First-principles data

compound	symmetry	system	functional	remark	result
hexagonal GeHoMg	No. 189	(11$\bar{2}$0) facet	DFT (r2SCAN)	-	surface energy per unit area 1.04 J m-2
orthorhombic CsCuSe$_4$	No. 19	neutral V$_\text{Cu}$	DFT (r2SCAN)	-	change in net spin moment caused by a single vacancy 0.97 μB
PbBi2TeSe3	P21/m	-	r2SCAN+rVV10	-	E$_{form}$ -0.39 eV atom⁻¹
tetragonal Ni$_2$P$_2$Y	No. 139	-	DFT (r2SCAN)	-	calculated band gap E$_g$ 0.00 eV
Sr2Pd4In3	Cmce	-	DFT (r2SCAN)	-	shear elastic modulus 23 GPa; E-modulus 63 GPa
OF2	Pnma	-	r2SCAN+rVV10	-	crystal density 2.28 g cm⁻³; energy relative to the most stable decomposition products 82 meV atom⁻¹; cohesive energy E$_c$ 1.57 eV atom⁻¹
Sr2Mg3Al	P63/mmc	-	r2SCAN+rVV10	-	E$_{form}$ -0.14 eV atom⁻¹
Sc4Al2O	I4/mmm	-	r2SCAN+rVV10	-	total magnetic moment per atom 0.00 μB/atom
monoclinic Ba$_2$BiGa$_{11}$O$_{20}$	No. 8	-	the study of doping limits (r2SCAN, against HSE06's band edges)	-	upper limit of the Fermi level under n-type doping, measured down from the CBM 1.42 eV
monoclinic CdGeO$_3$	No. 15	-	DFT (r2SCAN)	-	elongation of the equilibrium crystal shape 1.24; flatness of the equilibrium crystal habit 1.21; Wulff area ratio A$_{hkl}$/A$_{total}$ for the dominant form 46 %; surface energy weighted by Wulff facet area fractions 0.83 J m-2; E$_f$ of a 5 nm nanoparticle -1.549 eV atom⁻¹; Wadell sphericity of the Wulff polyhedron 0.885
Nd₃FeO₆	Cmc2₁, orthorhombic	-	DFT (r2SCAN)	without LO-TO splitting	highest-frequency Γ mode without LO–TO splitting 645 cm^-1
monoclinic BaCsSe$_4$V	No. 11	-	r2SCAN+rVV10	-	bulk modulus 19 GPa
monoclinic CuN$_{32}$Ta$_{15}$Zn$_8$	No. 5	-	DFT (r2SCAN)	-	average volume per atom 11.8 A^3/atom
SiSe	Pmna	(010) surface	DFT (r2SCAN)	-	VBM depth below vacuum 4.87 eV
VMo3B4	Amm2	-	DFT (r2SCAN)	-	bulk modulus 316 GPa
rhombohedral Co$_3$Li$_2$NbO$_8$	No. 166	(01$\bar{1}$2) facet	r2SCAN+rVV10	from the mean of two faces 2.0 eV apart; about 0.7 eV less on a face of like energy	semilocal ionization energy 4.89 eV; semilocal electron affinity χ = E$_{vac}$ − E$_C$ 3.35 eV
monoclinic Ge$_2$SSe	No. 11	neutral V$_\text{Ge}$, Ge-rich regime	r2SCAN+rVV10	-	energy of formation 1.30 eV
monoclinic CdPd$_{16}$Si$_{15}$	No. 8	-	DFT (r2SCAN)	-	E$_{form}$ -0.50 eV atom⁻¹
tetragonal Dy$_2$Mo$_3$O$_{12}$	No. 113	-	hybrid DFT (HSE06)	4f levels left out	calculated band gap E$_g$ 5.15 eV
trigonal Ag$_2$CaTe$_2$	No. 164	(10$\bar{1}$1) facet	r2SCAN+rVV10	-	surface energy per unit area 0.36 J m-2
triclinic P$_{16}$PtSb$_{16}$Sn$_{16}$Zn$_{15}$	No. 1	-	r2SCAN+rVV10	-	total magnetic moment per atom 0.00 μB/atom
LaRhO3	Pnma	-	DFT (r2SCAN)	-	E$_{form}$ -2.40 eV atom⁻¹
Ti6ON2	P-31m	(2-1-12) surface	DFT (r2SCAN)	-	work function φ 3.12 eV
hexagonal Al$_{31}$C$_{32}$CuV$_{64}$	No. 187	-	DFT (r2SCAN)	-	E$_{form}$ -0.58 eV atom⁻¹
trigonal Al$_4$CN$_3$Ti$_8$	No. 164	(0001) facet	DFT (r2SCAN)	-	surface energy per unit area 2.28 J m-2
Ba3InSe4Cl	I4/mcm	-	r2SCAN+rVV10	-	elongation of the equilibrium crystal shape 1.14; flatness of the equilibrium crystal habit 1; Wulff area ratio A$_{hkl}$/A$_{total}$ for the dominant form 42 %; surface energy weighted by Wulff facet area fractions 0.57 J m-2; E$_f$ of a 5 nm nanoparticle -1.926 eV atom⁻¹; Wadell sphericity of the Wulff polyhedron 0.95
Ge4SeS3	P-1	-	DFT (r2SCAN)	-	bulk modulus 23 GPa
Sc3Si5	P-62m	(21-31) surface	DFT (r2SCAN)	-	surface energy per unit area 1.16 J m-2
trigonal HgTe	No. 154	-	optB86b-vdW	-	elongation of the equilibrium crystal shape 1.167; flatness of the equilibrium crystal habit 1; Wulff area ratio A$_{hkl}$/A$_{total}$ for the dominant form 39 %; surface energy weighted by Wulff facet area fractions 0.32 J m-2; E$_f$ of a 5 nm nanoparticle 0.004 eV atom⁻¹; Wadell sphericity of the Wulff polyhedron 0.94
orthorhombic Ag$_2$GeTe$_3$	No. 44	-	r2SCAN+rVV10	another defect is cheaper	lowest formation energy of an A$_B$ + B$_A$ antisite defect pair 0.91 eV
Sc3GaO6	Ia-3	(111) surface, on: cation	DFT (r2SCAN)	-	ΔE$_{ads}$(CO) at a metal/metalloid cation site -0.39 eV; ΔE$_{ads}$(H$_2$O) at a metal/metalloid cation site -0.98 eV; adsorption energy difference (CO minus H$_2$O) at a metal or metalloid cation site 0.60 eV
gamma-O$_7$Si$_2$Y$_2$	No. 14	-	PBEsol ΔSCF, scaled to measurement	-	est. first 4f-to-5d transition energy of Ce(III) in absorption 3.67 eV